lithium orthotantalate (Li3TaO4) (P2/c, no. 13), neutral Li-site vacancy (V_Li) (site 4 of 6), periodic cell with 48 atoms / SCAN / total spin moment m_s of the cell 1 Bohr magnetons / maximum atom-resolved spin moment 0.358 Bohr magnetons
monoclinic tungsten diphosphide, Ag incorporated on the W sublattice (Ag_W), site fraction 1/12 / PBEsol / density of states within about 0.4 eV of the Fermi energy 0.325 states/eV per atom
In2NP (P3m1, no. 156), neutral H in an interstitial position (H_i), 32-atom supercell, referenced to the pure elements / SevenNet-l3i5+D3(BJ) (machine-learned potential) / defect formation energy -0.38 eV
Sn5Si7 (Pmm2), Sb substituting for Si (site 3 of 7), 1 in 14 / HSE06 / computed HOMO-LUMO energy gap ΔE_HL 0.000 eV
La2Hf2O5Se2 (I4/mmm) / HISS+SOC / computed electronic band gap 2.97 eV
HfV3In2C2(11-20) slab (P3m1, no. 156), 4.6 Å thick / PBEsol / density of states within about 0.2 eV of the Fermi energy 0.478 states/eV per atom
L12 Co3Pd(111) slab, 8.3 Å thick / PBEsol+DMFT / largest local d moment surviving at long times in the paramagnet 1.598 Bohr magnetons / largest instantaneous d-shell magnetic moment 1.874 Bohr magnetons / quasiparticle mass renormalisation 4.924
Hf4Ti3CN6 (R3m, no. 160) / BLYP / density of states within about 0.4 eV of the Fermi energy 0.355 states/eV per atom
LaAg4Sn (F-43m, no. 216) / PBEsol / K_0 88 GPa
LiUO3 (R3c), Pb substituting for Li, 1 in 8 / PBEsol / substitution energy 3.97 eV
LiSnAs (R-3m), (10-11) surface, 7.2 Å film / LDA / ionisation energy 3.68 eV
ScInAl2N4(010) slab (C2/m, no. 12), 4.6 Å thick / TM (remark: doubtful: it includes the strain energy of another functional's geometry) / surface energy γ 2.77 J/m2
Mo3Cr4 (I4/mmm), (110) surface, 8.4 Å film / r2SCAN / density of states within about 0.2 eV of the Fermi energy 0.891 states/eV per atom
CeRuSiH (P4/nmm), neutral Ce vacancy, 32-atom cell, from the pure elements / r2SCAN (remark: doubtful: it includes the strain energy of another functional's geometry) / defect formation energy 4.51 eV
minium (lead(II,IV) oxide) / MACE-MPA-0 (machine-learned potential) / formation enthalpy -1.20 eV atom⁻¹ [experimental value: formation enthalpy -718.6 kJ/mol (298 K, Kubaschewski thermochemical tables)]
cubic antiperovskite La3AlN, Ga incorporated on the Al sublattice (Ga_Al), site fraction 1/8 / MS-PBEl / density of states within about 0.4 eV of the Fermi energy 0.534 states/eV per atom